Simulation summary

At the DFT (r2SCAN) level, MgAu₂ (space group #63) shows a calculated electronic band gap of 0.00 eV.

According to GW (G0W0@r2SCAN), SrCd2O3 (space group R3m) (start: r²SCAN) has a calculated electronic band gap of 2.12 eV.

At the hybrid DFT (HSE06) level, silicon disulfide (SiS₂) (space group #14) shows a calculated electronic band gap of 3.95 eV.

At the hybrid DFT (HSE06) level, LiYS₂ (space group #166) shows a calculated electronic band gap of 2.89 eV.

According to DFT (r2SCAN), KLiZn2As2 (space group P-6m2) has a calculated electronic band gap of 0.69 eV.

At the HSE06+D3 level, SbCl3 (space group P63/mmc) shows a calculated electronic band gap of 3.42 eV.

At the DFT (r2SCAN) level, MgTcB₄ (space group #47) shows a calculated electronic band gap of 0.00 eV.

According to hybrid DFT (HSE06), strontium telluride (SrTe) (space group #194) has a calculated electronic band gap of 2.63 eV. Experiment gives SrTe (Fm-3m) a smallest direct gap of 3.6 eV (optical spectroscopy).

At the hybrid DFT (HSE06) level, LiAl₂Se₃I (space group #8) shows a calculated electronic band gap of 3.23 eV.

According to DFT (r2SCAN), Ra₂CuHg (space group #38) has a calculated electronic band gap of 0.00 eV.

At the DD-RSH-CAM with spin-orbit coupling level, Pb₂IF₃ (space group #129) shows a calculated electronic band gap of 3.57 eV.

At the hybrid DFT (HSE06) level, Rb₂NbVO₆ (space group #12) shows a calculated electronic band gap of 4.60 eV.

At the hybrid DFT (HSE06) level, LiHg2InTe4 (space group I-42m) shows a calculated electronic band gap of 1.21 eV.

At the hybrid DFT (HSE06) level, Bi2CdS4 (space group Fd-3m) shows a calculated electronic band gap of 1.51 eV.

According to r2SCAN+rVV10, stibnite antimony trisulfide (space group #62) has a calculated electronic band gap of 1.47 eV. When it is measured, the band gap is 1.7 eV (antimonite).

At the DFT (r2SCAN) level, sodium hydride (NaH) (space group #194) shows a calculated electronic band gap of 3.67 eV.

According to DFT (r2SCAN), Cs₂CeF₆ (space group #164) has a calculated electronic band gap of 3.50 eV.

At the hybrid DFT (HSE06) level, alpha-lithium nitride shows a calculated electronic band gap of 2.04 eV. Experiment gives it a band gap of 2.2 eV (300 K).

According to DFT (r2SCAN), divanadium hydride (V₂H) (space group #115) has a calculated electronic band gap of 0.00 eV. In experiments on VH0.5 (alloy), the band gap is 0 eV (a metal, no gap).

According to hybrid DFT (HSE06), Tl2PbGeI6 (space group R3) has a calculated electronic band gap of 2.01 eV.

At the DFT (r2SCAN) level, ThSeS (space group #11) shows a calculated electronic band gap of 2.92 eV.

At the hybrid DFT (HSE06) level, GaAlGe2Te2 (space group R3m) shows a calculated electronic band gap of 1.26 eV.

At the r2SCAN+rVV10 level, RbTlTeO₃ (space group #14) shows a calculated electronic band gap of 2.72 eV.

According to HSE06+D3, ZrBr₂Cl₂ (space group #65) has a calculated electronic band gap of 2.71 eV.

At the PBE0 level, Rb₂Po₂O₅ (space group #32) shows a calculated electronic band gap of 3.26 eV.

According to r2SCAN+rVV10, Mg2SnCl6 (space group P-31m) has a calculated electronic band gap of 3.45 eV.

At the GW (G0W0@r2SCAN) level, K₂CaGeCl₆ (space group #225) (start: r²SCAN) shows a calculated electronic band gap of 6.09 eV.

According to r2SCAN+rVV10, KCoO₂ (space group #166) has a calculated electronic band gap of 1.79 eV.

At the hybrid DFT (HSE06) level, YSbO₂I₂ (space group #8) shows a calculated electronic band gap of 2.97 eV.

At the hybrid DFT (HSE06) level, NaCu₃TiSe₄ (space group #215) shows a calculated electronic band gap of 2.40 eV.

According to DFT (r2SCAN), TiPtAl (space group #194) has a calculated electronic band gap of 0.00 eV.

At the hybrid DFT (HSE06) level, coesite (SiO2) (space group C2/c) shows a calculated electronic band gap of 7.71 eV. As measured, SiO2 (phase not stated) has a band gap of 9.0 eV (indirect).